Simulation summary

formula & space group & system & functional & remark & result & observed \\
\hline
trigonal BiSrSbO$_6$ & P312 & - & DFT-HSE06 & - & calculated electronic band gap 3.35 eV & - \\
cubic Laves phase Ir$_2$Sc & - & - & DFT-r2SCAN & - & calculated electronic band gap 0.00 eV & band gap 0 eV (C15, a metal, no gap) \\
Cu11Sb3 & Amm2 & - & DFT-r2SCAN & - & atomic volume 14.0 A^3/atom & volume 13.92 Å³/atom (diffraction) \\
trigonal SnAg$_2$Cl$_6$ & P$\bar{3}$1m & - & DFT-PBEsol & - & formation energy -0.73 eV/atom & - \\
delafossite CuYO$_2$ & R$\bar{3}$m & (01$\bar{1}$2)-oriented surface & DFT-r2SCAN & - & ionisation energy 4.58 eV & - \\
orthorhombic Sn$_2$CsO$_2$F$_5$ & Cmmm & - & r2SCAN+rVV10 & - & splitting between the top two valence bands at the VBM 0.16 eV; smallest vertical gap to the next band up among states near the conduction band edge 2.76 eV; minimum energy spacing between the highest and second-highest valence bands near the band edge 0.00 eV & - \\
β-W & - & - & DFT-PBE & - & net spin moment 0.00 Bohr magnetons per atom & - \\
TiN on 14 monolayers of aluminum nitride on GaN at a strain of −2.4% with indium in channel monolayer 2 & - & - & PBE & planes in order from the GaN & sheet electron density 31.4 10¹²/cm²; φ$_b$,mean 1.92 eV; smallest out-of-plane buckling of a nitride atomic layer 0.61 Å; depth of the two-dimensional electron gas 3.74 Å; subband level spacing ΔE$_{sub}$ 1.08 eV & - \\
Ca/H/3-layer ZnS/Si(110) stack & - & - & LDA & - & electron barrier Φ$_e$ 0.435 eV; log₁₀(midgap DOS) 12.51 per eV and cm² & - \\
orthorhombic InOCl & Pmmn & - & DFT-r2SCAN & - & formation energy -1.66 eV/atom & - \\
TlSe & Fm-3m & (311) surface & DFT-PBE & - & WF 4.82 eV & - \\
monoclinic Rh$_3$AsTe$_3$ & Cm & (101)-oriented surface & RPBE & - & OH adsorption energy (RPBE) 0.15 eV & - \\
monoclinic MgCu$_2$GeO$_4$ & C2/c & - & DFT-r2SCAN & - & density 5.51 g cm⁻³; signed distance to the hull of all other phases (positive above) 11 meV atom⁻¹; cohesive energy E$_c$ 4.74 eV/atom & - \\
O1-TiLiS$_2$ & - & - & r2SCAN+rVV10 & - & atomic volume 15.9 A^3/atom & volume 16.03 Å³/atom (diffraction) \\
orthorhombic Li$_3$OBr & Cmcm & - & DFT-r2SCAN & - & formation energy -1.81 eV/atom & - \\
cubic YOF & P$\bar{4}$3m & - & DFT-r2SCAN & - & calculated E$_g$ (direct) 5.86 eV & YOF (R-3m): band gap 7.2 eV (powder) \\